Computed values

Within MACE-MPA-0 (machine-learned potential), AuCuV6 (Pm-3, No. 200) (remark: without LO-TO splitting) is found to have a highest-frequency Γ mode without LO–TO splitting of 196 cm-1.
Zn2SnPbSb4 (I-4) (at 1.5 GPa) was studied in PBEsol (remark: without LO-TO splitting), where its highest-frequency Γ mode without LO–TO splitting equals 213 cm-1.
Within rVV10, TiMoSe4 (P-6m2, No. 187) (remark: without LO-TO splitting) is found to have a highest-frequency Γ mode without LO–TO splitting of 309 cm-1.
Hg2Sn4Se5Te (P3m1) was studied in MACE-MPA-0 (machine-learned potential) (remark: without LO-TO splitting), where its highest-frequency Γ mode without LO–TO splitting equals 135 cm-1.
Ga4Ta2Sc (I4/mmm, No. 139) was studied in PBEsol (remark: without LO-TO splitting), where its highest-frequency Γ mode without LO–TO splitting equals 278 cm-1.
AlAg (P213, No. 198) was studied in PBEsol (remark: without LO-TO splitting), where its highest-frequency Γ mode without LO–TO splitting equals 281 cm-1.
In4NSbPAs (Cm) was studied in PET-OMat-S+D3(BJ) (machine-learned potential) (remark: without LO-TO splitting), where its highest-frequency Γ mode without LO–TO splitting equals 477 cm-1.
MgHgS2 (R3m) (at 3 GPa) was studied in r2SCAN (remark: without LO-TO splitting), where its highest-frequency Γ mode without LO–TO splitting equals 359 cm-1.
Within PBEsol, GaRhHfMg (F-43m, No. 216) (remark: without LO-TO splitting) is found to have a highest-frequency Γ mode without LO–TO splitting of 277 cm-1.
ordered Cd0.25Hg0.5Zn0.25Te (P-4m2, No. 115) was studied in PBEsol (remark: without LO-TO splitting), where its highest-frequency Γ mode without LO–TO splitting equals 175 cm-1.
Measurements on InSb (F-43m) at ambient pressure find a highest zone-centre phonon of 184.8 cm⁻¹. Within r2SCAN, indium monoantimonide (P = 2 GPa) (remark: without LO-TO splitting) is found to have a highest-frequency Γ mode without LO–TO splitting of 185 cm-1.
MoSrS4 (I41/a, No. 88) was studied in r2SCAN (remark: without LO-TO splitting), where its highest-frequency Γ mode without LO–TO splitting equals 492 cm-1.
Within PBEsol, ordered Cs1.5Li0.5Mo0.5W0.5O4 (P3m1, No. 156) (remark: without LO-TO splitting) is found to have a highest-frequency Γ mode without LO–TO splitting of 941 cm-1.
V3Cu (Cmmm) (at 10 GPa) was studied in r2SCAN (remark: without LO-TO splitting), where its highest-frequency Γ mode without LO–TO splitting equals 308 cm-1.
Within PBEsol, Ra2ZnSeO6 (Fm-3m) (remark: without LO-TO splitting) is found to have a highest-frequency Γ mode without LO–TO splitting of 566 cm-1.
titanium(I) fluoride (R-3m, No. 166) (P = 6 GPa) was studied in r²SCAN+D3(BJ) (remark: without LO-TO splitting), where its highest-frequency Γ mode without LO–TO splitting equals 571 cm-1.